Calculated properties

Experiment gives Bi2O3 (β, tetragonal, P-421c) a band gap of 2.58 eV. PBEsol gives Bi2O3 [P-3m1] a calculated lowest direct band-gap energy E_dir of 1.500 eV.
PBEsol gives Ga4PAs2Sb [I-42m] a hole effective mass (harmonic mean over directions) of 0.081 m_e, a Hill shear modulus of 41.81 GPa, a Hill-averaged Young's modulus of 104.0 GPa, a C11 of 107.1 GPa and a C12 of 47.64 GPa.
PBE gives SrAu2ZrSe4 [Imm2] a density of electronic states g(E) within roughly 0.2 eV on either side of the Fermi level of 0.143 states/eV per atom.
PBEsol predicts that SrRuO3 [I4/mcm] (-0.75% biaxial strain in the (001) plane) has a strain perpendicular to the (001) plane of 0.640 %.
Experimentally, unstrained TiBr4 (Pa-3) has a volume of 35.67 Å³/atom (diffraction). PET-MAD-S 1.6+D3(BJ) (machine-learned potential) gives TiBr4 [C2/c] ((001) biaxial strain, ε = +1.2%) a V/N of 30.1 Å³ per atom.
r²SCAN+rVV10 gives CdIn2HfO4 [P-3m1] a ΔHf of -1.82 eV per atom.
PBEsol gives Ag2Mg2CO [R3m] a V/N of 14.0 Å³ per atom.
PET-OMat-S (machine-learned potential) predicts that ZrWSiN [R3m] has a Hill shear modulus of 18.28 GPa, a Hill-averaged Young's modulus of 52.92 GPa, a C11 of 179.9 GPa, a C12 of 145.5 GPa, a C13 of 170.5 GPa and a C33 of 224.2 GPa.
rev-vdW-DF2 gives ZnSnN2 [P3m1] a ΔHf of 0.03 eV per atom.
As measured, LiGaO2 (Pna21) has a band gap of 5.6 eV (powder, optical band gap). rev-vdW-DF2 predicts that alpha-LiGaO2 [R-3m] has a calculated band gap Eg of 3.65 eV.
PBE gives Ba2NbSnO6 [P4/mmm] (on the lattice of Pb2NbSnO6) a calculated band gap Eg of 0.00 eV.
r2SCAN gives GaB5As6 [Pmm2] a hole effective mass (harmonic mean over directions) of 0.271 m_e.
PBEsol gives SnZn3O4 [P3m1] a V/N of 13.2 Å³ per atom.
PBE predicts that CsNaTa2O6 [P4/mmm] (remark: doubtful) has an average electron effective mass of 0.42 m_e.
r²SCAN+rVV10 gives MnP-type FeP [Pnma] (-3% biaxial strain in the (010) plane) (remark: doubtful) a density of electronic states g(E) within roughly 0.2 eV on either side of the Fermi level of 0.204 states/eV per atom.
PBE predicts that ZrSi3O8 [R3m] has a D_calc of 2.077 g/cc, an average nearest-neighbor distance ⟨dNN⟩ of 1.648 angstrom, a unit cell dimension a of 5.468 angstrom, a c-axis lattice parameter of 28.10 angstrom and a mean bond length between the Zr site and its 4 nearest neighbours of 1.929 angstrom.